Computed values

* Ag2BrCl3 (space group Pm): HSE06+D3(BJ) density of states N(E) averaged over approximately EF ± 0.4 eV 0.519 states/eV per atom
* Nb2Ni (space group I4/mcm): WC calculated bandgap energy 0.0 eV
* ZnHgSeTe (space group P3m1): HISS calculated bandgap energy 0.5 eV
* ZnNaSeH (space group R-3m), (11-20) biaxial strain, ε = -1.5%: DFT-PBEsol total energy per atom referenced to zero strain 1.697 meV atom⁻¹, mean biaxial stress (tension positive) -1.023 GPa
* KSr2Nb3O10 (space group P4/mmm): AM05 (remark: doubtful) hole effective mass (harmonic mean over directions) 2.172 m0
* HfZrPd2Cu2Al2 (space group P-4m2): DFT-PBEsol elastic tensor component C33 181.8 GPa, elastic tensor component C44 56.26 GPa, ν (Hill average) 0.391, longitudinal wave velocity of the polycrystalline aggregate 4.803 km s⁻¹, transverse sound velocity vt of the polycrystalline aggregate 2.035 km s⁻¹, Debye temperature from elastic constants 275.1 K
* CaGeS2 (space group Pm): DFT-PBEsol Debye temperature from elastic constants 332.5 K
* Ba3Y4O9 (space group R3): evGW@r2SCAN calculated bandgap energy 5.2 eV [measured: band gap = 5.59 eV (powder, diffuse reflectance)]
* BaCuP (space group P63/mmc): DFT-HSE06 (remark: doubtful) calculated bandgap energy 0.4 eV
* Ba2PtSe (space group P4/mmm): DFT-r2SCAN hole effective mass (harmonic mean over directions) 0.351 m0
* Cd4S3Te (space group Cm), -1% axial strain in the [100] direction: HSEsol+SOC calculated bandgap energy 1.2 eV
* NaAlTe2 (space group P-3m1): BEEF-vdW lowest ω_opt(Γ) (< 0 if imaginary) 82.17 cm⁻¹
* Be2Si2AsP3 (space group C2): r2SCAN+D3(BJ) (remark: doubtful: it includes the strain energy of another functional's geometry) ΔH_mix relative to BeSiP2 (I-42d) and BeSiAs2 (I-42d) 4.027 meV atom⁻¹
* InGa2Al2Sb5 (space group Cm): DFT-PBEsol cell volume per atom 30 Å^3/atom
* NbTiN (space group P4/nmm): HISS lowest ω_opt(Γ) (< 0 if imaginary) 134.6 cm⁻¹
* Sc2GeC (space group R3m): DFT-PBEsol lowest ω_opt(Γ) (< 0 if imaginary) 103.1 cm⁻¹
* FeIr7 (space group Fm-3m), at 10 GPa: SevenNet-l3i5 (machine-learned potential) (remark: not the ground state) lowest ω_opt(Γ) (< 0 if imaginary) 66.45 cm⁻¹
* Hg5SSeTe3 (space group R3m): HSE12 calculated bandgap energy 0.0 eV
* L12 Pt3V, -3% axial strain in the [001] direction: GAM density of states N(E) averaged over approximately EF ± 0.2 eV 1.213 states/eV per atom, Fermi velocity averaged over the Fermi surface 2.235 10⁵ m/s, spin polarization P close to the Fermi level 75.99 %, highest spin magnetic moment among all atomic sites 1.569 μB, total energy per atom referenced to zero strain 8.179 meV atom⁻¹, tension-positive uniaxial stress -5.402 GPa [measured: unstrained Pt3V (phase not stated): ordered moment = 1 μB (for V, 1.7 K, atomically ordered)]
* Se2Te (space group C2): HSE06+D3 cell volume per atom 31 Å^3/atom
* RuPSe (space group P21/c), at 6 gigapascals: DFT-PBEsol calculated lowest direct bandgap 0.949 eV
* Al2GaAs2Sb (space group Pm): B1WC calculated lowest direct bandgap 1.551 eV
* AlAuS2 (space group P3m1): DFT-r2SCAN cell volume per atom 18 Å^3/atom
* HfSnPt2Se8 (space group P2/m), +2.4% uniaxial strain along [100]: rVV10 (remark: without LO-TO splitting) highest Γ-point phonon frequency 214 cm⁻¹